First-principles data

1. orthorhombic Rb2Zn3Sn2S8 (#21): r²SCAN calculated bandgap 1.8 eV
2. tetragonal AgCd2AlO4 (#121): HSE06 calculated bandgap 1.4 eV
3. monoclinic Tl2CuTaTe4 (#15): DD-r2SCANH with spin-orbit coupling calculated bandgap 1.3 eV
4. orthorhombic NbO(AsO4) (#62): DD-r2SCANH with spin-orbit coupling calculated bandgap 5.1 eV
5. rhombohedral cuprous hexafluorophosphate (#148): HSE06 calculated bandgap 3.9 eV
6. monoclinic LiCuHgHfO4 (#13): r²SCAN calculated bandgap 2.0 eV
7. tetragonal KMgBi (#129), start: r²SCAN: GW (G0W0@r2SCAN) calculated bandgap 1.3 eV [lab value: band gap 0.02 eV (single crystal, 5.2 K, scanning tunnelling spectroscopy)]
8. tetragonal ordered SrMg0.5Hg0.5PF (#115): G0W0 with spin-orbit coupling calculated bandgap 2.1 eV
9. monoclinic Ag2Te3O8 (#14): HSE06 calculated bandgap 3.2 eV
10. tetragonal Sc2WAl3 (#123): r²SCAN calculated bandgap 0.0 eV
11. PbIn16Se7S16 (Cmm2): DD-r2SCANH with spin-orbit coupling calculated bandgap 2.4 eV
12. tetragonal AgCdZnAlS4 (#82): HSE06 calculated bandgap 2.8 eV
13. monoclinic CsPd2Sb2 (#12): r²SCAN calculated bandgap 0.0 eV
14. monoclinic LuPuO4 (#12): HSE06 calculated bandgap 1.7 eV
15. cubic PtSbAs (#198), start: r²SCAN: GW (G0W0@r2SCAN) calculated bandgap 0.4 eV
16. rhombohedral Lu3Au3Sb4 (#160): HSE06 calculated bandgap 0.0 eV